Calculated properties

At the DFT-PBE level, a Bi dopant on a Sn site (Bi_Sn) (site 2 of 2) in Si₂GeSn [P3m1] (1 out of 8) shows an electronic density of states near the Fermi level (within about 0.4 eV) of 0.133 states/eV per atom.

At the DFT (LDA) level, the (001) surface of Li2TiF6 [P42/mnm] (17.8 Å film) (remark: doubtful: it includes the strain energy of another functional's geometry) shows an E_surf of 0.35 J/m^2.

At the DFT-r2SCAN level, the (1 0 1) facet of ThCr2Si2-type BaRh₂As₂ (11.5 Å thick film) shows an E_surf of 0.84 J/m^2.

At the PBE+D3 level, a Se dopant on a Cl site (Se_Cl) (site 3 of 3) in Cu₄Cl₃Br [P3m1] (1 out of 12) (remark: doubtful: it includes the strain energy of another functional's geometry) shows a ΔE_sub of 0.56 eV.

Measurements on GaN (P63mc) find a volume of 11.52 Å³/atom (diffraction). According to AM05, zinc-blende GaN has a volume of 11.4 Å³ per atom.

At the PET-OMAD-S (machine-learned potential) level, a neutral Cd monovacancy (V_Cd) in Cu₂CdSiSe₄ [I-4] (32-atom simulation cell, with respect to the elemental phases) shows a formation enthalpy of 1.36 eV.

In experiments on undoped CaMoO4 (tetragonal scheelite, I41/a), the band gap is 4.5 eV (single crystal, optical absorption). At the DFT-PBE level, a N dopant on an O site (N_O) in powellite (CaMoO₄) (12.5% N-doped) shows a computed largest eigenvalue gap in the neighborhood of the Fermi level of 2.043 eV and a computed E_gap (HOMO-LUMO) of 0.411 eV.

According to DFT-PBE, Zr substituting for Ta (3-fold site) in TaNbN2 [P-6] (1 in 9) has a ΔE_sub of -0.75 eV.